Lu_Mo (site 1 of 2) in MoN in #194 (on 1 of 16 sublattice sites) was studied in OFR2 (remark: doubtful: it includes the strain energy of another functional's geometry), where its substitution energy E_sub equals -2.00 eV.
Within rVV10, a neutral I vacancy (site 2 of 2) in I in P2/c (32-atom cell) is found to have an average nearest-neighbor outward relaxation at the defect site of -0.009 angstrom and a maximum displacement of a host atom from its unrelaxed position of 0.164 angstrom.
Within r2SCAN+D3(BJ)-ATM, AgTi3S6 in #148 is found to have a heat of formation of -1.43 eV atom⁻¹.
Within PBEsol, Al2FeNiLa in #129 is found to have a lattice parameter a of 4.213 angstrom, a cell length c of 9.667 angstrom, a mass density of 5.950 g cm⁻³, a mean distance to the closest neighbouring atom of 2.549 angstrom and an average distance from Fe to its 4 nearest neighbors of 2.393 angstrom.
Within PBEsol, Cd3Mg2STe4 (010) in #8 (4.5 Å thick) is found to have a conduction band minimum below the vacuum level of 3.34 eV.
Ta2Zn3O8 in #15 was studied in HISS, where its calculated max. energy gap near EF equals 6.383 eV and its calculated energy of the lowest unoccupied state relative to the highest occupied state equals 6.383 eV. Experiment gives it a band gap of 4.5 eV (powder, UV-Vis diffuse reflectance).
InNbS2 (11-20) in #187 (6.6 Å thick) was studied in PBEsol+DMFT, where its max. long-lived d moment (PM state) equals 0.079 μB, its largest instantaneous d-shell moment m_inst equals 1.676 μB and its quasiparticle mass renormalisation equals 1.064.
Within r2SCAN+SOC, Ti2Zr2HfN5 (010) in #71 (8.9 Å thick) is found to have a density of electronic states g(E) within roughly 0.2 eV on either side of the Fermi level of 0.486 states/eV per atom.
Within HSE06, Fe_Nb in a sheet of NbTe2 (on 1 of 12 sublattice sites) is found to have a largest single-site spin moment (m_max) of 3.098 μB.
Ga7Te10 in #155 was studied in AK13, where its calculated max. energy gap near EF equals 1.535 eV and its calculated energy of the lowest unoccupied state relative to the highest occupied state equals 1.535 eV.
An ultrathin sheet of GaIn5TeSe5 in #8 (1 monolayer) was studied in HISS (remark: doubtful), where its ionisation energy equals 6.47 eV.
wurtzite-stannite HgCu2SiS4 was studied in BEEF-vdW, where its calculated max. energy gap near EF equals 0.631 eV and its calculated energy of the lowest unoccupied state relative to the highest occupied state equals 0.631 eV.